Within DFT-PBEsol, Zn₆MgO₇ (R3m) is found to have a V/N of 11.8 A^3/atom.
ordered Cd₀.₃₇₅Hg₀.₃₇₅Zn₀.₂₅Se (Cmm2) ((001) biaxial strain, ε = +1.6%) was studied in PET-OMat-S (machine-learned potential), where its V/N equals 28.8 A^3/atom.
Within DFT-PBEsol, Al6PAs2Sb3 (P3m1) (+1.5% biaxial strain in the (0001) plane) is found to have a V/N of 26.1 A^3/atom.
Within PET-OMat-S (machine-learned potential), VNb₂N₃ (Immm) (under an applied pressure of 3 GPa) is found to have a V/N of 10.3 A^3/atom.
WNbS₃Se (P3m1) ((0001) biaxial strain, ε = +2.4%) was studied in GFN1-xTB (tight binding), where its V/N equals 17.7 A^3/atom.
Sn₃Cu₂Au (Cm) ((001) biaxial strain, ε = +1.5%) was studied in DFT-r2SCAN, where its V/N equals 20.4 A^3/atom.
Cd2Hg2S3Se (P3m1) (+2% biaxial strain in the (10-10) plane) was studied in Stillinger-Weber (force field), where its V/N equals 26.3 A^3/atom.
cubic SrZrO3 (Pm-3m) (+2% biaxial strain in the (111) plane) was studied in DFT-PBE, where its V/N equals 14.8 A^3/atom. Experiment gives unstrained SrZrO3 (Pnma) a volume of 13.79 Å³/atom (diffraction).
HfZr2TiO8 (C222) (-2% uniaxial strain along [100]) was studied in MACE-MPA-0 (machine-learned potential), where its V/N equals 14.0 A^3/atom.
Within PET-MAD-S 1.6 (machine-learned potential), NbC (niobium carbide) (P6̄m2) is found to have a V/N of 11.7 A^3/atom. Experimentally, NbC (Fm-3m) has a volume of 11.16 Å³/atom (diffraction).
ordered Ge₀.₂₅Si₀.₇₅ (R3̄m) was studied in SevenNet-0 (machine-learned potential), where its V/N equals 21.1 A^3/atom.
Hf₂InLiO₆ (R3) (under uniaxial strain of +2% in the [0001] direction) was studied in DFT-PBEsol, where its V/N equals 12.2 A^3/atom.
ilmenite-type lithium metaarsenate (R3̄) was studied in PET-OMAD-S (machine-learned potential), where its V/N equals 9.8 A^3/atom. In the lab, it shows a volume of 9.48 Å³/atom (diffraction).
Within DFT-PBEsol, Al₂Co₄NbTi (Pmm2) is found to have a V/N of 12.5 A^3/atom.
zinc-blende Si₀.₅Ge₀.₅ ((110) biaxial strain, ε = +2.4%) was studied in Tersoff (force field), where its V/N equals 22.0 A^3/atom.
ZnTe (zinc telluride) (P6₃mc) (under uniaxial strain of -1% in the [0001] direction) was studied in PET-MAD-S 1.6 (machine-learned potential), where its V/N equals 28.4 A^3/atom. In experiments on unstrained ZnTe (F-43m), the volume is 28.22 Å³/atom (diffraction).
Within PET-OMAD-S (machine-learned potential), CdAs₂ (cadmium diarsenide) (I4₁22) is found to have a V/N of 24.8 A^3/atom.
Within DFT-PBEsol, Hf₄CN₃ (Pm3̄m) ((001) biaxial strain, ε = -1%) is found to have a V/N of 11.5 A^3/atom.
Within r2SCAN+D3(BJ), GaN (gallium nitride) (P6₃/mmc) is found to have a V/N of 9.6 A^3/atom. In the lab, GaN (P63mc) shows a volume of 11.52 Å³/atom (diffraction).
Within r2SCAN+D3(BJ), zinc-blende aluminum phosphide (F4̄3m) is found to have a V/N of 20.3 A^3/atom.
Within DFT-PBEsol, YNbCoAu (Amm2) (at 3 GPa) is found to have a V/N of 17.8 A^3/atom.
Within DFT-PBE, InAuS3 (C2/c) is found to have a V/N of 23.1 A^3/atom.
ordered Sn₀.₂Si₀.₈C (P3m1) (under an applied pressure of 3 GPa) was studied in PET-OMAD-S (machine-learned potential), where its V/N equals 11.2 A^3/atom.
VWO5 (Pmm2) (+4.5% biaxial strain in the (001) plane) was studied in DFT-PBE, where its V/N equals 14.0 A^3/atom.